Computed values

1. AgHg2BS4 (I-4), on the lattice of AgHg2BSe4: TASK calculated lowest direct bandgap 0.629 eV
2. Y₂ScInN₄ (yttrium scandium indium nitride) (I4/mmm, No. 139), under 9 GPa: TASK calculated lowest direct bandgap 1.658 eV
3. Ba2P2O7 (C2/m), on the lattice of Sr2P2O7: DD-RSH-CAM calculated lowest direct bandgap 9.110 eV
4. TiMnRhGe (F-43m): HSEsol calculated lowest direct bandgap 1.460 eV, harmonic average of the effective mass of holes over crystal directions 0.345 m0, shear modulus (VRH average) 142.8 GPa, Hill Young's modulus EH 358.6 GPa, single-crystal elastic constant C11 423.7 GPa, single-crystal elastic constant C12 154.7 GPa
5. m-LaNbO₄, +2% isotropic strain within the (010) plane: DFT (PBEsol) calculated lowest direct bandgap 3.761 eV [measured: unstrained LaNbO4 (monoclinic fergusonite, C2/c): band gap 4.35 eV (powder, UV-vis diffuse reflectance)]
6. PbSnS2 (R3m): revPBE0 calculated lowest direct bandgap 2.336 eV
7. BeHgZnS₃ (beryllium mercury zinc sulfide) (Imm2, No. 44): hybrid DFT (HSE06) calculated lowest direct bandgap 2.340 eV
8. InAl₂P₃ (indium aluminum phosphide) (I4̄m2, No. 119), under 8 GPa: hybrid DFT (HSE06) calculated lowest direct bandgap 2.420 eV
9. BaCaAg2AsP (C2/m): M05-2X calculated lowest direct bandgap 2.583 eV
10. Ca₄NSbTe (Cmcm, No. 63): hybrid DFT (HSE06) calculated lowest direct bandgap 1.777 eV
11. Cd₄SeTe₃ (Pm, No. 6): hybrid DFT (HSE06) calculated lowest direct bandgap 1.301 eV
12. Rb₂WO₂F₄ (C2/m, No. 12): r2SCAN+D3(BJ) calculated lowest direct bandgap 2.872 eV
13. CaZnBr₂ (calcium zinc bromide) (R3̄m, No. 166), at the lattice parameters of CaHgBr₂: DFT (r2SCAN) calculated lowest direct bandgap 2.907 eV
14. BeZnSn₂As₄ (beryllium zinc tin arsenide) (I4̄2m, No. 121): MS0 calculated lowest direct bandgap 0.524 eV
15. Sr₃OTe₂ (P3̄m1, No. 164): DD-RSH-CAM calculated lowest direct bandgap 2.581 eV
16. Sr4SbTe2Cl (I4/mmm), -2.4% biaxial strain in the (100) plane: hybrid DFT (HSE06) calculated lowest direct bandgap 1.581 eV
17. InN (F-43m), -1.6% biaxial strain in the (001) plane: mBJ calculated lowest direct bandgap 0.591 eV [measured: unstrained InN (zincblende, F-43m): band gap 0.61 eV (direct)]
18. MgZn₄SeTe₄ (Imm2, No. 44): B3PW91 calculated lowest direct bandgap 2.520 eV
19. Ga₂AlN₃ (gallium aluminum nitride) (P6₃mc, No. 186): DFT (PBEsol) calculated lowest direct bandgap 2.458 eV [measured: Ga2AlN3 (alloy, P63mc): band gap 4.09 eV (film, photoluminescence peak)]
20. CsBaP (cesium barium phosphide) (P4/nmm, No. 129): hybrid DFT (HSE06) calculated lowest direct bandgap 1.556 eV
21. TlSrFCl₂ (P2₁/m, No. 11), at the lattice parameters of TlCdFCl₂: HISS calculated lowest direct bandgap 5.643 eV
22. B₆P₂AsSb₃ (P3m1, No. 156), -0.8% isotropic strain within the (101̄0) plane: r2SCAN+rVV10 (remark: doubtful: the gap is so narrow that the bands may be crossed or inverted) calculated lowest direct bandgap 0.589 eV
23. Mg₆GeO₈ (Fm3̄m, No. 225), -4.5% isotropic strain within the (001) plane: DFT (LDA) calculated lowest direct bandgap 4.576 eV
24. CsK2Sb (Fm-3m), -3% biaxial strain in the (001) plane: AM05 calculated lowest direct bandgap 0.971 eV [measured: CsK2Sb (cubic, AlCu2Mn type, Fm-3m): band gap 1.0 eV (p-type)]